{"compound": "TiV2SiC4", "space_group": "P3m1", "system": "+2.25% uniaxial strain along [0001], other dimensions held", "method": "PBEsol", "remark": "without LO-TO splitting", "top zone-centre optical mode [cm⁻¹]": 718}
{"compound": "Bi3SbS4Br4", "space_group": "P1", "system": "+1.2% biaxial strain in the (100) plane", "method": "HSE06+D3(BJ)", "remark": "without LO-TO splitting", "top zone-centre optical mode [cm⁻¹]": 334}
{"compound": "Ca2AsPS6", "space_group": "R3", "system": "+0.5% biaxial strain in the (0001) plane", "method": "MACE-MPA-0+D3(BJ) (machine-learned potential)", "remark": "without LO-TO splitting", "top zone-centre optical mode [cm⁻¹]": 514}
{"compound": "TaZrLuO6", "space_group": "P42nm", "method": "PBEsol", "remark": "without LO-TO splitting", "top zone-centre optical mode [cm⁻¹]": 809}
{"compound": "Ca5OSe4", "space_group": "I-4m2", "system": "on the lattice of Cd5OSe4", "method": "r2SCAN", "remark": "without LO-TO splitting", "top zone-centre optical mode [cm⁻¹]": 528}
{"compound": "PdPtCo2", "space_group": "P4/mmm", "method": "HSE06", "remark": "doubtful: the cell isn't fully relaxed; without LO-TO splitting", "top zone-centre optical mode [cm⁻¹]": 216}
{"compound": "Sc2SbBi", "space_group": "P63/mmc", "system": "at 1.5 GPa", "method": "HSE06", "remark": "without LO-TO splitting", "top zone-centre optical mode [cm⁻¹]": 266}
{"compound": "SnFBr", "space_group": "C2/m", "system": "at 8 GPa", "method": "vdW-DF", "remark": "without LO-TO splitting", "top zone-centre optical mode [cm⁻¹]": 284}
{"compound": "Sc2LaNC2", "space_group": "P-3m1", "method": "PBEsol", "remark": "without LO-TO splitting", "top zone-centre optical mode [cm⁻¹]": 493}
{"compound": "Ni2CaLa2", "space_group": "Cmmm", "method": "r2SCAN", "remark": "without LO-TO splitting", "top zone-centre optical mode [cm⁻¹]": 155}
{"compound": "AsSbSeTe2", "space_group": "C2/m", "method": "rVV10", "remark": "without LO-TO splitting", "top zone-centre optical mode [cm⁻¹]": 185}
{"compound": "GaSe", "space_group": "P63/mmc", "system": "on the lattice of GaS", "expt.": "unstrained GaSe (hexagonal layered (beta), P63/mmc): highest zone-centre phonon = 306.4 cm⁻¹ (single crystal, Raman scattering)", "method": "r²SCAN+D3(BJ)", "remark": "without LO-TO splitting", "top zone-centre optical mode [cm⁻¹]": 337}
{"compound": "Ga2InBAs4", "space_group": "R3m", "system": "-2.4% biaxial strain in the (0001) plane", "method": "PBEsol", "remark": "without LO-TO splitting", "top zone-centre optical mode [cm⁻¹]": 617}
{"compound": "RhPdO2", "space_group": "R-3m", "system": "-3% uniaxial strain along [11-20], other dimensions held", "expt.": "unstrained RhPdO2 (delafossite, R-3m): highest zone-centre phonon = 664 cm⁻¹ (A1g, highest of Raman-active modes only, Raman scattering)", "method": "r2SCAN", "remark": "without LO-TO splitting", "top zone-centre optical mode [cm⁻¹]": 697}
{"compound": "Mo2NbSi6", "space_group": "C222", "method": "SevenNet-0 (machine-learned potential)", "remark": "without LO-TO splitting", "top zone-centre optical mode [cm⁻¹]": 373}
{"compound": "AlAuCa", "space_group": "P4/nmm", "method": "HSE06", "remark": "without LO-TO splitting", "top zone-centre optical mode [cm⁻¹]": 273}